Computed values

Compound  Space group  System  Method  Volume [Å³ per atom]  observed
ZnSiN2  R3m  -  GGA-PBE  11  -
TiS  R-3m  -  GGA-PBEsol  15  volume 14.86 Å³/atom (diffraction)
GeBiGa3Te7  P3m1  -  LDA  27  -
Ti2Mo2CN3  P3m1  -1% strain applied along the [0001] axis  PET-OMat-S (machine-learned potential)  10  -
zinc-blende LiBr  -  -  RPBE  27  LiBr (Fm-3m): volume 20.81 Å³/atom (diffraction)
SiSn  F-43m  -  PET-OMat-S (machine-learned potential)  28  -
TiO2  P42/nmc  -  MACE-MPA-0+D3(BJ) (machine-learned potential)  10  TiO2 (P42/mnm): volume 10.41 Å³/atom (diffraction)
L10 PdPt  P4/mmm  -  GGA-PBEsol  15  -